Simulation summary

At the DFT (PBEsol) level, the (001) surface of Co2Pd3Ni4 in C2/m (11.0 Å film) shows a vacuum work function of 5.0 eV.
According to WC, ScYMg(100) in P4/nmm (8.4 Å film) has an electronic density of states near the Fermi level (within about 0.2 eV) of 1.391 states/eV per atom.
At the DFT (LDA) level, FePdOTe(100) in P4/nmm (7.7 Å film) (remark: doubtful: it includes the strain energy of another functional's geometry) shows a surface energy γ of 1.0 J/m².
According to DFT (PBEsol), a Vac_{Zr}⁰ center in a sheet of ZrBrCl (36-atom cell) has a net spin magnetic moment per cell of 2 μ_B and a largest atomic spin magnetic moment of 0.280 μ_B.
According to HISS, VBaF₆(11-20) in R-3m (7.4 Å film) has a calculated bandgap energy of 4.8 eV.
At the AM05 level, Ti6Ir7Al16 in Fm-3m (remark: doubtful: it includes the strain energy of another functional's geometry) shows an E_f of -0.7 eV/atom.
According to DFT (PBEsol), Mn₂SrF₆(010) in C2/m (6.1 Å film) (remark: not the ground state) has a largest atomic spin magnetic moment of 4.344 μ_B.
According to DFT (r2SCAN), CuRhSe₄(100) in P2/m (14.4 Å film) has an electronic density of states near the Fermi level (within about 0.2 eV) of 0.548 states/eV per atom.
According to HSEsol+SOC, In₂Zn₂O₅(11-20) in R3m (3.4 Å film) has an E_vac − E_CBM of 4.2 eV.
According to r2SCAN+rVV10+SOC, Ru₆WTi₄Ta in Imm2 (remark: doubtful: it includes the strain energy of another functional's geometry) has an E_f of -0.6 eV/atom.
According to DFT (PBEsol), a Vac_{N}⁰ center (site 2 of 5) in ordered Ga₀.₂Al₀.₈N in Cm (50-atom cell) has a net spin magnetic moment per cell of 1 μ_B and a largest atomic spin magnetic moment of 0.065 μ_B.
At the DFT (r2SCAN) level, a Te_{Hg}⁰ center (site 2 of 3) in Hg₃Cd₄Te₇ in Imm2 (28-atom cell, from the pure elements) (remark: doubtful: it includes the strain energy of another functional's geometry) shows a formation energy of 1.6 eV.
At the HSE06+D3(BJ) level, a N_{S} center (site 1 of 2) in ordered PtS₀.₅SeTe₀.₅ in Cm (1 in 6) shows an electronic density of states near the Fermi level (within about 0.4 eV) of 0.122 states/eV per atom.
According to hybrid DFT (HSE06), an As_{Pd}⁰ center (site 2 of 3) in GaPd₄La₂As₃ in P-4m2 (30-atom cell, from the pure elements) (remark: doubtful: it includes the strain energy of another functional's geometry) has a formation energy of 2.0 eV.
According to vdW-DF-cx, B substituting for O in MgO2 in Pa-3 (6.25% B) has a calculated width of the largest electronic gap close to EF of 2.111 eV and a calculated gap between the highest occupied and lowest unoccupied levels of 0.000 eV. As measured, MgO2 (Pa-3) has an optical gap of 4.41 eV (nanostructure, UV-Vis absorption).
According to DFT (PBEsol), WB₄(10-10) in P6₃/mmc (10.2 Å film) has an electronic density of states near the Fermi level (within about 0.2 eV) of 0.237 states/eV per atom.
According to MEAM (force field), the (0001) surface of Fe3Ni in R-3m (5.7 Å film) has a surface energy γ of 2.4 J/m².
According to DFT (r2SCAN), CrNb₂Ta₂N₅(110) in I4mm (6.5 Å film) (remark: not the ground state; doubtful) has an electronic density of states near the Fermi level (within about 0.2 eV) of 0.365 states/eV per atom.
At the GAM level, a neutral Se vacancy (next to 2 Ge and 1 Sn) in a sheet of Ge6SnSe8 (30-atom cell) shows a calculated width of the largest electronic gap close to EF of 0.819 eV and a calculated gap between the highest occupied and lowest unoccupied levels of 0.819 eV.
At the r2SCAN+D3(BJ) level, Zr3S2Se3Te in Cm shows an average distance from S to its 3 nearest neighbors of 2.572 Å.
According to DFT (LDA), a Hᵢ⁰ center in elpasolite YNaCs₂Cl₆ (30-atom cell, from the pure elements) (remark: doubtful: it includes the strain energy of another functional's geometry) has a formation energy of 2.5 eV.
At the MACE-MPA-0 (machine-learned potential) level, the (110) surface of NiAl5 in P4/mmm (9.9 Å film) shows a surface energy γ of 1.1 J/m².
According to HSE06+BSE, a sheet of TaSe2H in R3m (1 layer) has an Eb (lowest direct exciton) of 0.543 eV.
At the PBEsol+SOC level, Cr₂YbSi₂(100) in I4/mmm (3.7 Å film) shows a vacuum work function of 4.1 eV.